Calculated properties

VOCl, 2D sheet, biaxial in-plane strain ε = -1% by r²SCAN -> maximum site-projected spin moment 1.876 Bohr magnetons, E(ε) − E(0) 2.382 meV/atom, average in-plane stress (tensile positive) -1.587 N/m
Mo3ReS6Se2 [P3m1] by DFT-LDA -> maximum site-projected spin moment 0.005 Bohr magnetons
CsMnF4 [P4/n] by r²SCAN -> maximum site-projected spin moment 3.790 Bohr magnetons [expt.: ordered moment = 4 μB (for Mn, 2.2 K, neutron powder diffraction)]
PdCo [P-3m1], ε_biax = -3% in the (0001) plane by GGA-PBE (remark: not the ground state) -> maximum site-projected spin moment 1.828 Bohr magnetons, E(ε) − E(0) 28.04 meV/atom, average in-plane normal stress (+ tensile, − compressive) -11.98 GPa [expt.: unstrained PdCo (phase not stated): ordered moment = 2 μB (for Co, neutron diffraction)]